Simulation summary

Task: estimate the HSE06 result for LaRh2P2 (space group I4/mmm, No. 139).
Answer: atomic volume 17.4 Å3/atom

Task: estimate the HSE06+D3(BJ) result for Pt5S3Se5Te2 (space group P3m1, No. 156) (-2% (0001) biaxial strain) (remark: doubtful: it relaxed to a cell whose proportions differ from the given one's by over 8%).
Answer: atomic volume 19.2 Å3/atom

Q: What does SevenNet-0 (machine-learned potential) give for YTl2BiS4 (space group P2/m)?
A: The atomic volume is 27.3 Å3/atom.

Q: What does PBEsol give for SrZrO2Se (space group P4mm)?
A: The atomic volume is 19.0 Å3/atom.

Q: What does r2SCAN give for monoclinic KO3Cl (space group P21/m)?
A: The atomic volume is 16.9 Å3/atom.
Experimentally, it has a volume of 17.05 Å³/atom (diffraction).

Task: estimate the PBEsol result for InGaMgO4 (space group R3m, No. 160).
Answer: atomic volume 11.6 Å3/atom

Q: What does PBEsol give for ordered CdSe0.2Te0.8 (space group R3m, No. 160)?
A: The atomic volume is 32.9 Å3/atom.

Task: estimate the PET-OMat-S (machine-learned potential) result for ScRh2NiB (space group P4/mmm, No. 123).
Answer: atomic volume 13.3 Å3/atom